First-principles data

When ordered Mg₀.₅Cd₀.₅Al₂O₄ in F4̄3m, #216 is calculated with rSCAN (remark: doubtful), the directional harmonic mean hole mass ⟨1/m_h*⟩⁻¹ is 1.107 m₀.
When stishovite (silicon dioxide) in P4₂/mnm, #136 is calculated with GGA-PBEsol, the E − E(P3221) is 59.10 meV per atom.
When GeSi₂O₆ in C2, #5 (under uniaxial strain of +2.4% in the [001] direction) is calculated with HSE06@PBE, the calculated E_gap is 6.6 eV.
In experiments on unstrained TiPd (Pm-3m), the volume is 16.08 Å³/atom (diffraction). We ran r²SCAN on B19 TiPd in Pmma, #51 (under uniaxial strain of +1.5% in the [010] direction) and found that its average volume per atom is 16 Å3/atom.
When MoRu in P4/mmm, #123 is calculated with PET-OMat-S (machine-learned potential), the single-crystal elastic constant C44 is 136.3 GPa, the Poisson's ratio (Voigt–Reuss–Hill average) is 0.326, the longitudinal wave velocity of the polycrystalline aggregate is 6.004 km/s, the S-wave velocity of the polycrystalline material is 3.054 km/s and the elastic Debye temperature θ_D is 414.9 K.
We ran GGA-PBEsol on NbTi₃Si₂Ge₂ in Pmmm, #47 (at 2.5 GPa) and found that its lattice parameter a is 3.587 angstrom, its lattice constant b is 4.437 angstrom, its cell parameter along the c axis is 7.495 angstrom, its density ρ is 6.095 g/cm^3, its average nearest-neighbor distance is 2.585 angstrom and its minimum first-shell distance around Ti is 2.561 angstrom.
When In₃AlAs₃Bi in Amm2, #38 is calculated with GGA-PBEsol (remark: without LO-TO splitting), the maximum zone-center phonon frequency (no LO-TO splitting) is 292 cm-1.
When a two-dimensional (2D) nanosheet of zirconium chloronitride (uniaxially strained in-plane by +1.5%, normal to a shortest lattice vector, remaining dimensions unchanged) is calculated with DFT-LDA, the E_vac − E_CBM is 5.1 eV.
In experiments on unstrained Ba3SrNb2O9 (P63/mmc), the volume is 16.33 Å³/atom (diffraction). When Ba₃SrNb₂O₉ in P3̄m1, #164 (-1.5% (0001) biaxial strain) is calculated with GGA-PBE, the average volume per atom is 16 Å3/atom.
We ran PBE+D3(BJ) on VPtS₂Se₂ in P3̄m1, #164 (+0.8% (0001) biaxial strain) and found that its calculated E_gap is 0.0 eV.
We ran r²SCAN on SrAl₂HfO₆ in P4/mmm, #123 (at 1.5 GPa) and found that its directional harmonic mean hole mass ⟨1/m_h*⟩⁻¹ is 0.869 m₀.
As measured, unstrained AsF5 (P63/mmc) has a volume of 15.42 Å³/atom (diffraction). When arsenic(V) fluoride in I4/m, #87 (+1.6% (001) biaxial strain) is calculated with DFT-LDA, the average volume per atom is 12 Å3/atom.
We ran PET-OMAD-S (machine-learned potential) on Co₂ZrSi₂ in I4/mmm, #139 and found that its average volume per atom is 13 Å3/atom.
When LaZr3Si4 in Pm (-2.25% biaxial strain in the (001) plane) is calculated with GGA-PBEsol, the DOS near E_F (about ±0.2 eV) is 0.440 states/eV per atom.
When ordered Ge₀.₅Si₀.₅O₂ in Cc, #9 (using the SnSiO₄ cell parameters) is calculated with mBJ, the calculated E_gap is 6.8 eV.
We ran GGA-PBE on NdMnSi₃ in P6₃/mmc, #194 and found that its lattice parameter a is 5.904 angstrom and its cell parameter along the c axis is 5.536 angstrom.
We ran GGA-PBE on Ge₂Bi₂Te₅ in Cm, #8 (-1% (100) biaxial strain) and found that its strain energy E_s is 1.765 meV per atom and its mean in-plane stress σ_∥ (positive = tensile) is -0.836 GPa.
We ran MACE-MPA-0 (machine-learned potential) on TiCoGe₂Si₂ in R3m, #160 and found that its average volume per atom is 16 Å3/atom.
When HgZn3S2Se2 in P3m1 is calculated with PET-OMAD-S (machine-learned potential), the formation energy from the elements is -0.6 eV/atom.
When NbMoN2 in P3m1 is calculated with PET-OMat-S (machine-learned potential), the bulk modulus B is 317 GPa.
When CsCu₂Br₃ in Cmcm, #63 (-3.6% (001) biaxial strain) is calculated with GGA-PBE, the longest Cs–neighbour distance in the first coordination sphere is 3.817 angstrom and the out-of-plane strain normal to (001) is 3.387 %.
We ran GGA-PBEsol on In2GaAl3N6 in Cm (+1.6% uniaxial strain along [010], other dimensions held) and found that its directional harmonic mean hole mass ⟨1/m_h*⟩⁻¹ is 0.469 m₀, its strain energy E_s is 2.722 meV per atom and its uniaxial tensile stress (negative in compression) is 4.627 GPa.
We ran PBE+D3(BJ) on wurtzite germanium carbide (wurtzite starting geometry) and found that its average volume per atom is 12 Å3/atom.
When BiSbI in Cm, #8 is calculated with PET-OMAD-S+D3(BJ) (machine-learned potential), the average volume per atom is 31 Å3/atom.